Computed values

r²SCAN+rVV10 gives imiterite (Ag2HgS2) (space group P21/c) a V/N of 20.2 Å³ per atom. Experimentally, it has a volume of 20.34 Å³/atom (diffraction).
r²SCAN gives Mn17Fe12 (space group I-43m) a calculated E_gap of 0.00 eV.
HSE06, on the structure from r²SCAN+U gives V5O12 (space group P21/c) a high-frequency dielectric constant of 5.02.
r²SCAN, Reuss's bound at 300 K predicts that Sc5Co4Ag (space group P4/mmm) has a Reuss bulk modulus KR at 300 K (r2SCAN) of 90.5 GPa.
HSE06 predicts that SbB3O6 (space group C2) has a calculated E_gap of 5.23 eV.
Boltzmann equation in r²SCAN+rVV10 predicts that Ga2GeTe (space group I-42d) has a wave-like tunneling fraction of the lattice thermal conductivity at 300 K from the Boltzmann transport equation with r2SCAN of 1.39 %, a lattice thermal conductivity anisotropy ratio κ_max/κ_min at 300 K (BTE, r2SCAN) of 1.16, a 300 K lattice thermal conductivity (LTC) in the lowest-κ direction from r2SCAN Boltzmann transport calculations of 9.57 W/(m·K), a mean fractional phonon linewidth at T = 300 K from r²SCAN Boltzmann transport calculations of 0.90 % and an average lattice thermal conductivity at 300 K (r2SCAN+rVV10) of 10.56 W/(m·K).
r²SCAN gives TiGeSi (space group Fdd2) a V/N of 14.9 Å³ per atom.
r²SCAN+U gives Ca2Pd3O8 (space group C2/m) a mass density of 5.29 g/cm^3 and a formation energy ΔEcp relative to the most competing phases of 5 meV atom⁻¹.